Calculated properties

At the hybrid DFT (HSE06) level, CaPt2GaSn in P4/nmm (remark: doubtful: it includes the strain energy of another functional's geometry) shows a formation energy per atom of -0.87 eV per atom.
According to DFT (r2SCAN), Ti₂CaBaO₆ in P4/mmm, #123 has a length of lattice vector a of 5.564 Å, a c lattice constant of 3.919 Å, a ρ_calc of 5.052 g/cm^3 and an average nearest-neighbor distance ⟨dNN⟩ of 2.123 Å.
According to BEEF-vdW, Zr3As in I-4 has a DOS near EF (about ±0.4 eV) of 0.869 states/eV per atom.
According to LAK, CdPbSTe in R3m, #160 (-1.5% (0001) biaxial strain) has a theoretical min. direct gap of 1.050 eV.
At the vdW-DF-cx level, FeLiNa₂H₆ in P3̄m1, #164 (spiral magnetic structure, 120° turn angle) shows a magnetic moment per atom of 0.00 μB/atom.
According to BEEF-vdW, Zr₂Hf₂Se₇Te in Pm, #6 has a theoretical Eg of 0.00 eV.
According to DFT (r2SCAN), Al₈PAs₅Sb₂ in R3m, #160 (-0.5% (112̄0) biaxial strain) has a hole effective mass (harmonic mean over directions) of 0.297 m_0, a ΔE vs. the undeformed cell of 0.582 meV atom⁻¹ and an average in-plane stress (σxx + σyy)/2 (tensile > 0) of -0.767 GPa.
At the PET-MAD-S 1.6 (machine-learned potential) level, Al₄Ga₃InN₈ in P3m1, #156 (+0.75% uniaxial strain parallel to [0001]) shows a ΔE vs. the undeformed cell of 0.689 meV atom⁻¹ and a σ (uniaxial, tension positive) of 2.570 GPa.
According to rev-vdW-DF2, demicheleite-(Br) (BiSBr) (under biaxial strain of +3.6% in the (010) plane, other dimensions fixed) has a CBM effective mass of 0.39 m_0.
At the r²SCAN+rVV10 level, NbWSn2Te8 in Pmm2 shows a formation energy per atom of -0.08 eV per atom.
According to DFT (PBEsol), In₄AuPd₅ in P4/mmm, #123 (+2% (100) biaxial strain) has a DOS near EF (about ±0.2 eV) of 0.352 states/eV per atom, a ΔE vs. the undeformed cell of 2.434 meV atom⁻¹ and an average in-plane stress (σxx + σyy)/2 (tensile > 0) of 1.490 GPa.
According to DFT (r2SCAN), Ti3CoPd2Ge3 in Amm2 (+1% biaxial strain in the (001) plane) has a maximum distance from Ti to its first-shell neighbors of 3.437 Å and a strain component in the direction normal to (001) of -0.968 %.
According to DFT (PBEsol), zinc blende SnTe has a volume of 44.5 A^3/atom. As measured, SnTe (Fm-3m) has a volume of 31.45 Å³/atom (diffraction).
At the DFT (PBEsol) level, Co₂RuTa in P4/mmm, #123 shows a lowest zone-center optical phonon frequency (negative if imaginary) of 141.2 1/cm.
According to revTPSS, AlRbSbH in P6₃mc, #186 has a theoretical Eg of 1.83 eV.
At the DFT-LDA level, Co2NiGa in P4/mmm shows a magnetic moment per atom of 0.67 μB/atom.